Within r2SCAN+rVV10, Bi1 Cl1 Te1 (P6₃mc) is found to have a formation energy from the elements of -0.72 eV/atom. In experiments on it, the formation enthalpy is -0.5709 eV/atom (298 K, from decomposition vapour pressure data). Within r2SCAN+rVV10, Be1 P2 Rb4 (R3̄m) is found to have a calculated bandgap of 1.28 eV. Within r2SCAN+rVV10, S1 Se4 Y5 (I4/mmm) is found to have a calculated density of 5.70 g/cm³, a decomposition energy (negative if stable) of 18 meV per atom, a cohesive energy per atom of 5.65 eV/atom and an electronic DOS g(EF) of 0.47 per eV per atom. Ba1 Pt1 (P6₃/mmc) was studied in r²SCAN, where its net magnetic moment μ equals 0.00 μ_B/atom. Cd4 Mg1 Sc3 (P4/mmm) was studied in r2SCAN, with independent particles, where its k (film, λ = 193 nm) equals 1.96, its film refractive index at 193 nm equals 0.76 and its thickness giving an optical density (OD) of 3 at a wavelength of 193 nm equals 59 nm. Within r²SCAN, Ga1 Mn6 Sn5 Zr1 (P6̄m2) is found to have a total solar absorptance of a smooth, flat surface of 42 %, a light transmittance τv of a layer of thickness 200 nm under daylight illumination of 0.00 %, a plasmonic quality factor −ε1/ε2 at 555 nm of 0.03 and a reflectance at 555 nm of 54 %. Within r2SCAN0, Al4B6O15 (R3) is found to have a formation energy from the elements of -2.95 eV/atom. Within r²SCAN, the (001) surface of Ta4NiAl (P4/mcc) (no spin) is found to have a work function of 4.38 eV.